Computed values

A (010)-oriented surface of monoclinic Pb₅S₂SeTe₂ (C2/m) (6.5 Å film) was studied in DFT (PBEsol), where its work function equals 4.37 eV.
A Zn(Si) center in hexagonal chromium disilicide (1 in 18) was studied in r2SCAN+rVV10 (remark: doubtful: it includes the strain energy of another functional's geometry), where its substitution energy equals 0.97 eV.
An As(Sn) center (8-fold site) in tetragonal Y₂Sc₄Sn₃O₂ (I4/mmm) (1 in 9) was studied in optPBE-vdW (remark: doubtful: it includes the strain energy of another functional's geometry), where its substitution energy equals -1.21 eV.
cubic MgLa₃O (Pm3̄m) was studied in r2SCAN meta-GGA, where its density of states within about 0.4 eV of the Fermi level equals 0.826 states/eV per atom.
Within HSEsol, an Au(In) center in beta-W-type Nb₃In (6.25% Au) (remark: doubtful: the cell isn't fully relaxed) is found to have a density of states within about 0.4 eV of the Fermi level of 0.950 states/eV per atom.
hexagonal ThCd₂ (P6/mmm) was studied in r2SCAN+D3(BJ)-ATM, where its formation energy equals -0.21 eV/atom.
A (101̄0)-oriented surface of hexagonal ZrNiGe (P6₃mc) (14.1 Å film) was studied in HSEsol, where its work function equals 4.84 eV.
Within DFT-LDA, a neutral V(Nb) center in monoclinic NbOCl₂Br (C2) (30-atom cell, from the pure elements) (remark: doubtful: it includes the strain energy of another functional's geometry) is found to have a formation energy of 10.22 eV.
Mg2Cd3S3Se2 (R3m) was studied in PET-MAD-S 1.6+D3(BJ) (machine-learned potential), where its formation energy equals -1.13 eV/atom.
A (110)-oriented surface of tetragonal Mn₄Co₃Ni (P4/mmm) (6.0 Å film) was studied in r2SCAN+rVV10 (remark: doubtful: it includes the strain energy of another functional's geometry), where its surface energy equals 2.64 J/m2.
Within DFT (PBEsol), HfV3 (Fm-3m) is found to have an elastic Debye temperature of 217.2 K.
Within HSE12, a neutral V(Ga) center (site 1 of 3) in tetragonal Ba₂PdAu₃Ga₄ (P4̄m2) (30-atom cell) is found to have a density of states within about 0.4 eV of the Fermi level of 0.450 states/eV per atom.
Within AM05, a P(Te) center in trigonal Pt₂Bi₃Te (P3̄) (1 in 6) (remark: doubtful) is found to have a density of states within about 0.4 eV of the Fermi level of 0.498 states/eV per atom.
Ba substituting for Ca in Ca2Ni4InSb3 (C222) (1 in 6) was studied in r2SCAN meta-GGA, where its lattice constant a equals 6.203 Å, its lattice constant b equals 6.210 Å, its lattice constant c equals 10.31 Å, its mean distance from the doped site to its 16 nearest neighbours equals 3.409 Å and its change in volume per atom equals 2.064 %.
Within r2SCAN+SOC, a Ga(Sn) center in monoclinic Pd₆SnTe₂ (Cm) (1 in 4) is found to have a density of states within about 0.4 eV of the Fermi level of 0.418 states/eV per atom.
Within DFT-LDA, a (100)-oriented surface of tetragonal Y₄Ga₂O (I4/mmm) (9.0 Å film) (remark: doubtful: the cells may differ in a second way, such as a distortion that only some of them made, so their differences needn't come from the stated change) is found to have a work function of 2.94 eV.
A freestanding sheet of monoclinic Al₂Se₅ (C2/m) (1 layer) was studied in HSE06+D3, where its mean electron effective mass equals 0.30 m_e.
Within r2SCAN+SOC, cubic mercuric fluoride is found to have a calculated smallest direct gap of 1.075 eV.
A freestanding sheet of monoclinic HfS₂Cl₂ (C2/m) (2 layers) was studied in HSE06+D3, where its calculated smallest direct gap equals 2.790 eV.
Within r2SCAN+D3(BJ)-ATM, a neutral Se vacancy (site 3 of 3) in Ga4Se3S (P-6m2) (48-atom cell, from the pure elements) is found to have a formation energy of 3.10 eV.
Within TASK, tetragonal MgZn₂O₃ (I4/mmm) is found to have a calculated widest gap near the Fermi level of 3.175 eV and a calculated gap between filled and empty levels of 3.175 eV. Experiment gives MgZn2O3 (alloy, P63mc) a band gap of 3.99 eV (film, optical transmission).
Within r2SCAN meta-GGA, a (100)-oriented surface of orthorhombic K₂NaI₃ (Immm) (7.2 Å film) is found to have a surface energy of 0.22 J/m2.
Pd3As2 (Ibam) was studied in r2SCAN meta-GGA, where its formation energy equals -0.36 eV/atom.
Within MACE-MPA-0 (machine-learned potential), hexagonal GdAuSn (P6₃mc) is found to have a volume of 24.3 Å³/atom.
Within r2SCAN meta-GGA, cubic MgScGa (F4̄3m) is found to have a lattice constant a of 6.444 Å, a density of 3.449 g/cm³, a mean distance to the nearest neighbour of 2.791 Å and a shortest distance between two atoms of 2.791 Å.
A Zn(Au) center (next to 2 Ni and 6 Sn) in trigonal Ni₂Au₃CuSn₆ (P3̄1m) (1 in 9) was studied in r2SCAN meta-GGA, where its density of states within about 0.4 eV of the Fermi level equals 0.379 states/eV per atom.
Within DFT (PBEsol), a (110)-oriented surface of cubic AuInSn (F4̄3m) (11.7 Å film) is found to have a surface energy of 0.62 J/m2.
Within HSE06 hybrid DFT, the (100) surface of Mg2Y2Cu (Ibam) (6.4 Å film) (remark: doubtful: it includes the strain energy of another functional's geometry) is found to have a surface energy of 1.13 J/m2.
Within r2SCAN meta-GGA, the (001) surface of NdAsO4 (I41/a) (8.6 Å film) is found to have a net magnetic moment of 0.50 μB/atom.
The (010) surface of Au3InAl (P21/m) (8.5 Å film) was studied in DFT-LDA (remark: doubtful), where its density of states within about 0.2 eV of the Fermi level equals 0.316 states/eV per atom.
A (110)-oriented surface of orthorhombic Pt₃Au (Pmmm) (6.9 Å film) was studied in AM05, where its work function equals 5.62 eV.
A (110)-oriented surface of tetragonal VWSn (I4/mmm) (6.7 Å film) was studied in HSE06 hybrid DFT, where its calculated band gap equals 0.00 eV.